Calculated properties

* Cd2HgZnSe4 (P3m1): r2SCAN a-axis lattice constant 4.253 Å, c 14.05 Å, mass density 6.086 g/cm^3, average distance from each atom to its closest neighbor 2.586 Å
* titanium hafnium niobium silicide (TiHf2NbSi4) (Pmmm, No. 47), shear strain of +1.2% between the [010] and [001] directions: PBE calculated energy gap 0.00 eV
* scandium aluminum oxide (ScAlO3) (R3c, No. 161): rigid-ion Morse (force field) average volume per atom 10.0 Å³/atom; vs experiment: ScAlO3 (Pnma): volume = 9.30 Å³/atom (293 K, diffraction)
* CsCl-type LaZn (Pm-3m, No. 221), (111) biaxial strain, ε = -1%: PET-OMAD-S (machine-learned potential) lowest zone-center optical phonon frequency (negative if imaginary) 117.0 cm^-1
* BiSc6AlN8 (Pmm2): PBE mass density 5.392 g/cm^3, average distance from each atom to its closest neighbor 2.215 Å, a-axis lattice constant 3.192 Å, cell length b 4.607 Å, c 12.94 Å, average nearest-neighbor distance at the 6-coordinate Bi site 2.420 Å
* 1T-TiTe2 (P-3m1): vdW-DF-cx lowest zone-center optical phonon frequency (negative if imaginary) 99.13 cm^-1
* ordered GaP0.5As0.5 (Cm, No. 8), cell parameters taken from In2PAs: GFN1-xTB (tight binding) K0 27 GPa
* Cs2PdBr3Cl (Amm2): PBEsol (remark: doubtful) CBM effective mass 1.06 m0
* beta-SnS (Cmcm), +2.4% uniaxial strain along [001]: mBJ calculated minimum direct energy gap 1.153 eV; vs experiment: unstrained SnS (orthorhombic puckered-layer (Pmcn), Pnma): smallest direct gap = 1.28 eV (300 K, polarized reflection/transmission)
* ZnRuAs2 (R3m): optB88-vdW D(E) averaged from about 0.2 eV below to about 0.2 eV above EF 0.772 states/eV per atom, average Fermi velocity 3.575 10⁵ m/s
* 2H-SnS2 (P-3m1, No. 164), (0001) biaxial strain, ε = -1.6%: MACE-MPA-0+D3(BJ) (machine-learned potential) average volume per atom 21.7 Å³/atom
* TaSbS5 (I4mm, No. 107): WC ΔEf -0.21 eV per atom
* ZnTe (F-43m): GW (G0W0@PBEsol) calculated minimum direct energy gap 1.938 eV; vs experiment: band gap = 2.26 eV (cubic, 300 K)
* scandium tin oxide (Sc2Sn2O7) (Fd-3m, No. 227): r2SCAN calculated energy gap 3.48 eV
* Zn-Au-Pb-Sn compound ZnAu2PbSn2 (R3m, No. 160): MACE-MPA-0 (machine-learned potential) K0 50 GPa
* PbGe2C (R3m, No. 160), (11-20) biaxial strain, ε = -0.8%: PBEsol c 18.96 Å, mass density 7.417 g/cm^3, average distance from each atom to its closest neighbor 2.170 Å, shortest C nearest-neighbour distance 1.966 Å, first-shell C bond distance (max.) 1.966 Å, out-of-plane strain ε⊥ for the (11-20) orientation 0.455 %
* iridium cobalt silicide (IrCoSi2) (P2_1, No. 4): PBEsol shortest Co nearest-neighbour distance 2.335 Å, first-shell Co bond distance (max.) 2.867 Å
* ordered W0.5Mo0.5O3 (P2_1/m, No. 11), -3% [001] uniaxial strain, lateral dimensions fixed: PBE CBM effective mass 0.52 m0
* calcium manganese antimonide (CaMnSb2) (I4/mmm, No. 139), at 8 GPa: PBEsol average volume per atom 21.1 Å³/atom
* lithium indium chloride (LiInCl4), 2D sheet: PBEsol ionization potential 8.04 eV
* Ta-W-Al compound TaWAl (P-6m2, No. 187): rev-vdW-DF2 average volume per atom 16.7 Å³/atom
* fcc Tc: PBE average volume per atom 14.5 Å³/atom; vs experiment: Tc (P63/mmc): volume = 14.30 Å³/atom (diffraction)
* lanthanum ruthenium titanium oxide (La2RuTiO6) (R-3, No. 148): PBE CBM effective mass 0.86 m0
* ordered Sn0.2Si0.3Ge0.5 (R3m, No. 160), under uniaxial strain of +1.5% in the [0001] direction: HSE06 (remark: doubtful: the step to a band edge, which was taken from another method's bands, may not hold here) calculated energy gap 0.00 eV
* cubic RbCdF3: PBEsol mass density 4.902 g/cm^3, average distance from each atom to its closest neighbor 2.393 Å, a-axis lattice constant 4.420 Å, average nearest-neighbor distance at the 6-coordinate Cd site 2.210 Å; vs experiment: density = 4.971 g/cm³ (perovskite (cubic), 298 K, X-ray), a = 4.398 Å
* PbSi5C6 (Cm): GFN1-xTB (tight binding) CBM effective mass 0.40 m0
* HfTiN (Cmmm), -2% biaxial strain in the (100) plane: PBEsol D(E) averaged from about 0.2 eV below to about 0.2 eV above EF 0.436 states/eV per atom, strain energy Es 18.86 meV atom⁻¹, mean in-plane stress σ∥ (positive = tensile) -11.13 GPa
* Ru-Co-Cu compound Ru2CoCu (Pmm2, No. 25): WC total magnetic moment per atom 0.39 μB/atom
* chromium sodium nitride (Cr3NaN) (P-4m2, No. 115): HSE03 largest atomic spin magnetic moment 2.930 μB
* cubic perovskite NdNiO3: PBE ΔEf -2.02 eV per atom
* Ag2In2PF (P4mm, No. 99), at 10 GPa: CHGNet 0.3.0 (machine-learned potential) (remark: doubtful: it relaxed to a cell whose proportions differ from the given one's by over 8%) average volume per atom 17.7 Å³/atom
* Fe-Co-Pt-Ni compound FeCoPtNi (Pmmm, No. 47): WC total magnetic moment per atom 1.38 μB/atom; vs experiment: Fe0.25Co0.25Ni0.25Pt0.25 (alloy, Fm-3m): saturation moment per atom = 1.464 μB (magnetization isotherm at 50 K)